First-principles data

With DFT-PBE, we obtain for Y2GeSiO7 in Cm an incompressibility of 128 GPa.
With DFT (LDA), we obtain for InAlO3 in R3c (-0.5% biaxial strain in the (10-10) plane) a mh* (harmonic average over directions) of 2.621 m0, a strain energy of 0.494 meV atom⁻¹ and a ⟨σ∥⟩ (tension positive) of -1.631 GPa.
Calculations on Ti8CN7 in Cmmm (+1% biaxial strain in the (001) plane) with DFT-PBEsol yield an electronic density of states near the Fermi level (within about 0.4 eV) of 0.396 states/eV per atom.
With DFT (LDA), we obtain for Se5Te in C2 (+3% biaxial strain in the (010) plane) a strain energy of 11.23 meV atom⁻¹ and a ⟨σ∥⟩ (tension positive) of 2.317 GPa.
Calculations on MgZnSi2O6 in R3 (at 6 GPa) with DFT-r2SCAN yield a cell volume per atom of 8.6 Å3/atom.
With DFT-PBEsol, we obtain for AuCu3-type YSn3 in Pm-3m (-1.2% uniaxial strain along [111]) a cell volume per atom of 24.9 Å3/atom.
With DFT-PBE, we obtain for a 2D form of BaGeO2 a me* of 1.20 m0.
Calculations on SrHfMn2Ga10 in Pmmm (+2.4% biaxial strain in the (001) plane) with DFT-r2SCAN yield an electronic density of states near the Fermi level (within about 0.4 eV) of 0.580 states/eV per atom.
Calculations on CrMoN2 in R-3m with MACE-MPA-0 (machine-learned potential) (remark: not the ground state) yield a lowest ω_opt(Γ) (< 0 if imaginary) of -77.81 cm⁻¹.
With PBE+D3(BJ), we obtain for AlB3As4 in Imm2 (remark: doubtful) an electronic density of states near the Fermi level (within about 0.2 eV) of 0.059 states/eV per atom.
Calculations on VZr2N3 in P-3m1 with PET-OMAD-S (machine-learned potential) yield a Hill shear modulus of 122.0 GPa, a Hill-averaged Young's modulus of 314.3 GPa, a C11 of 383.0 GPa, a C12 of 156.3 GPa, a C13 of 194.9 GPa and a C33 of 366.4 GPa.
With revPBE, we obtain for In2AlGaO6 in R3 (-3% biaxial strain in the (0001) plane) a cell volume per atom of 10.9 Å3/atom.
Calculations on WC-type NbN with DFT-PBEsol yield a cell volume per atom of 10.7 Å3/atom. In the lab, it shows a volume of 10.44 Å³/atom (diffraction).
With SevenNet-0 (machine-learned potential), we obtain for ordered Si0.5Ge0.5 in Imm2 (+2% biaxial strain in the (001) plane, other dimensions held) (remark: without LO-TO splitting) a highest optical phonon frequency at Γ of 379 cm⁻¹. In experiments on Si0.5Ge0.5 (diamond-type random alloy, Fd-3m), the highest zone-centre phonon is 490 cm⁻¹ (film, 300 K, Raman scattering).
Calculations on InVC2 in P3m1 (P3m1 order with 50% unlike pairs) with DFT-PBE (remark: doubtful: a label or description may not fit the structure that was computed) yield an enthalpy of formation of 0.68 eV atom⁻¹.
With MACE-MPA-0 (machine-learned potential), we obtain for WNbIrPt in Pmm2 a Hill shear modulus of 126.6 GPa, a Hill-averaged Young's modulus of 334.4 GPa, a Voigt-Reuss-Hill Poisson ratio ν_VRH of 0.321, a polycrystalline longitudinal elastic wave velocity vl of 5.220 km s⁻¹, a transverse sound velocity vt of the polycrystalline aggregate of 2.682 km s⁻¹ and a θD from elastic constants of 357.4 K.
With DFT-PBE, we obtain for Ti8Si5Ge3 in C2/m (-3% biaxial strain in the (100) plane) a unit-cell edge length a of 9.036 Å, a length of lattice vector b of 7.108 Å, a cell length c of 8.170 Å, a D_calc of 5.149 g/cm3, a mean NN distance of 2.578 Å and a d_min(Ti–first shell) of 2.553 Å.
With vdW-DF-C09, we obtain for ordered TiGe0.25Si0.75 in R3 a cell volume per atom of 15.3 Å3/atom.
Calculations on AuBiAsCl in R3m with SevenNet-0+D3(BJ) (machine-learned potential) yield an enthalpy of formation of -0.02 eV atom⁻¹.
Calculations on Nb4CN2 in I4/mmm (+1.5% biaxial strain in the (001) plane) with DFT-PBE yield an electronic density of states near the Fermi level (within about 0.2 eV) of 0.478 states/eV per atom, a strain energy of 9.813 meV atom⁻¹ and a ⟨σ∥⟩ (tension positive) of 8.454 GPa.
Calculations on SnSSe in P21/m with PBE+D3(BJ) yield a unit-cell edge length a of 5.918 Å, a length of lattice vector b of 3.751 Å, a cell length c of 6.484 Å, a D_calc of 5.301 g/cm3, a mean NN distance of 2.629 Å and a lattice angle β of the conventional cell of 90.52 deg.
With DFT-PBEsol, we obtain for Ga2NP in P3m1 an enthalpy of formation of -0.23 eV atom⁻¹.
With DFT-PBE, we obtain for Pt2Ni2GeSi3 in Pm a d_min(Ni–first shell) of 2.323 Å and a longest Ni bond length in the first coordination shell of 2.920 Å.
With DFT-PBEsol, we obtain for fcc Mo an electronic density of states near the Fermi level (within about 0.2 eV) of 1.274 states/eV per atom and a mean Fermi velocity ⟨vF⟩ of 5.368 10⁵ m/s.
Calculations on GeSe2 in I-42d with DFT (LDA) (remark: doubtful: it relaxed to a cell whose proportions differ from the given one's by over 8%) yield a cell volume per atom of 25.1 Å3/atom.
With LAK, we obtain for Ta2Cr3NbC6 in Pmmm (+0.75% uniaxial strain along [010]) an electronic density of states near the Fermi level (within about 0.4 eV) of 0.229 states/eV per atom, a spin polarisation near the Fermi level of 28.58 % and a highest spin magnetic moment among all atomic sites of 2.598 μB.
Calculations on Ti2CuAl in Cmmm (at 2 GPa) with optB88-vdW yield an electronic density of states near the Fermi level (within about 0.2 eV) of 1.060 states/eV per atom and a mean Fermi velocity ⟨vF⟩ of 2.995 10⁵ m/s.
With DFT-r2SCAN, we obtain for cubic BaMoO3 (+3% biaxial strain in the (110) plane) a cell volume per atom of 13.7 Å3/atom.
Calculations on Fe2GaN in P21 (+3% biaxial strain in the (010) plane) with PET-OMat-S (machine-learned potential) yield a cell volume per atom of 11.4 Å3/atom.
With HSE06@PBE, we obtain for ordered Ga0.25Al0.75As in Pm (+0.75% shear strain between [001] and [100]) a calculated energy gap of 1.75 eV. In experiments on unstrained Ga0.25Al0.75As (alloy, F-43m), the band gap is 2.0 eV (300 K, indirect, Schottky barrier photoresponse).
With DFT-r2SCAN, we obtain for CaCNBi in R3m a cell volume per atom of 25.1 Å3/atom.
With DFT-PBEsol, we obtain for a 2D form of InCr3O4Cl4 (+0.75% biaxial strain in its plane) (remark: doubtful) a conduction band minimum below the vacuum level of 4.65 eV.